First-principles data

At the PET-OMat-S (machine-learned potential) level, orthorhombic Cr3VC4 in Pmmm shows a bulk modulus B_0 of 274 GPa.

According to LDA, trigonal Al2Ti8C3N3 in P-3m1 (remark: doubtful: the average over energy may be far from the value at the Fermi level itself, and can even change the other way) has a density of electronic states g(E) within roughly 0.4 eV on either side of the Fermi level of 0.451 states/eV per atom.

At the PBEsol level, tetragonal WRuO5 in I4mm (at 3 gigapascals) shows a change in cell volume of -2.630 %.

According to LDA, trigonal CSi2 in P3m1 has a density of electronic states g(E) within roughly 0.4 eV on either side of the Fermi level of 0.143 states/eV per atom.

At the PBEsol level, orthorhombic Al5Ag2Ni in Pmm2 (under biaxial strain of +2.4% in the (001) plane, other dimensions fixed) shows a density of electronic states g(E) within roughly 0.2 eV on either side of the Fermi level of 0.351 states/eV per atom, an energy relative to the unstrained structure of 11.03 meV per atom and a mean in-plane stress (negative in compression) of 4.670 GPa.

At the GFN1-xTB (tight binding) level, orthorhombic Ge3Si5 in Amm2 (-2.4% [010] uniaxial strain) (remark: without LO-TO splitting) shows a highest-frequency Γ mode without LO–TO splitting of 437 1/cm.

According to PBE+U, Fe2VO3F3 in Pmn21 has an enthalpy of formation of -2.36 eV/atom.

At the HSE06 level, rhombohedral SnSi3 in R3m (under biaxial strain of +1.5% in the (0001) plane, other dimensions fixed) shows a calculated band gap of 0.51 eV.

According to r²SCAN, Li2CoCuO4 in I-4m2 has a density of electronic states g(E) within roughly 0.2 eV on either side of the Fermi level of 0.350 states/eV per atom and a DOS spin polarization near E_F of -10.77 %.

According to WC, rhombohedral V2Ti4ZrN7 in R3m (remark: doubtful: it includes the strain energy of another functional's geometry) has an enthalpy of formation of -1.91 eV/atom.

At the PBEsol level, an ultrathin sheet of InSbTe3 (biaxial in-plane strain ε = +1.5%) (remark: doubtful) shows a density of electronic states g(E) within roughly 0.2 eV on either side of the Fermi level of 0.081 states/eV per atom.

At the PBE0 level, cubic Zn4GeBr4 in P-43m shows a calculated lowest direct bandgap of 1.775 eV.

At the PBE0@PBE level, trigonal Al4GaInN6 in P3m1 (at 7.5 gigapascals) shows a calculated band gap of 3.39 eV.

According to PBE, monoclinic potassium chromite in C2/m has a calculated band gap of 1.88 eV.

According to PBE, hexagonal Al5Nb in P6_322 has a mean atomic volume of 16.4 Å³ per atom.

According to LDA, HfGeS3Se in P3m1 (remark: doubtful: it includes the strain energy of another functional's geometry) has an enthalpy of formation of -1.03 eV/atom.

According to HSE06, trigonal ZrSi5C6 in P3m1 has a calculated band gap of 1.30 eV.

At the r²SCAN+D3(BJ) level, 1T'-tantalum ditelluride in C2/m (-1% biaxial strain parallel to (001)) shows a cell parameter a of 14.66 angstrom, a b-axis lattice constant of 3.625 angstrom, a length of lattice vector c of 9.472 angstrom, a density of 9.251 g/cm^3, a mean nearest-neighbor separation of 2.731 angstrom and a shortest Ta nearest-neighbour distance of 2.662 angstrom. In the lab, TaTe2 (C2/m) shows a = 14.76, b = 3.63, c = 9.32 Å (X-ray diffraction at room temperature, on the paper's own axes). In the lab, unstrained TaTe2 (monoclinic, C2/m) shows a density of 9.4 g/cm³ (298 K).

According to LAK, tetragonal In2PAs in P-4m2 has a mean atomic volume of 28.2 Å³ per atom.

At the r²SCAN level, HfSnO4 in Cmmm shows a calculated band gap of 3.17 eV.

At the PET-OMat-S (machine-learned potential) level, trigonal InAgAu3 in P3m1 (-1% biaxial strain parallel to (0001)) shows a mean atomic volume of 20.9 Å³ per atom.

According to r²SCAN, hexagonal MoW3O8 in P-6m2 (remark: doubtful: it includes the strain energy of another functional's geometry) has an enthalpy of formation of -2.05 eV/atom.

According to PET-MAD-S 1.6 (machine-learned potential), tetragonal PZT 50/50 in I4mm has a mean atomic volume of 13.6 Å³ per atom.

At the PBE level, cubic antiperovskite ZnNi3N (in the Ni3ZnC lattice) shows a calculated band gap of 0.00 eV. In experiments on unstrained ZnNi3N (perovskite, Pm-3m), the band gap is 0 eV (a metal, no gap).

According to r²SCAN+rVV10, orthorhombic NiCs2AsI in Ima2 has a density of electronic states g(E) within roughly 0.2 eV on either side of the Fermi level of 0.449 states/eV per atom.

According to LDA, perovskite cesium calcium fluoride has a lowest optical-branch frequency at the BZ center (negative for an imaginary mode) of 97.14 1/cm, an average high-frequency dielectric constant of 2.486, an orientationally averaged refractive index in the long-wavelength limit of 1.577 and a n_e − n_o of 0.000.

At the CHGNet 0.3.0 (machine-learned potential) level, cubic copper cobalt sulfide in Fd-3m (at 10 gigapascals) shows a lowest optical-branch frequency at the BZ center (negative for an imaginary mode) of 93.42 1/cm.

At the LDA level, orthorhombic AlB3N2As2 in Pmm2 (at 4 gigapascals) shows a calculated band gap of 0.25 eV.

At the PBEsol+D3(BJ) level, monoclinic Mg10SSe8Te in Cm (remark: doubtful) shows a harmonic mean of the directional hole effective masses of 0.747 m_0.

According to TPSS, trigonal Zn3CdS4 in P3m1 (-1% biaxial strain parallel to (0001)) has a CBM effective mass of 0.18 m_0.

At the PBE0@PBE level, a sheet of WSSe (-1.6% biaxial strain in its plane) (remark: doubtful) shows an ionization potential of 6.32 eV.

According to PBE+D3(BJ), BeBr2 in Ibam (-1.5% uniaxial strain along [001]) has a static k value of 4.1.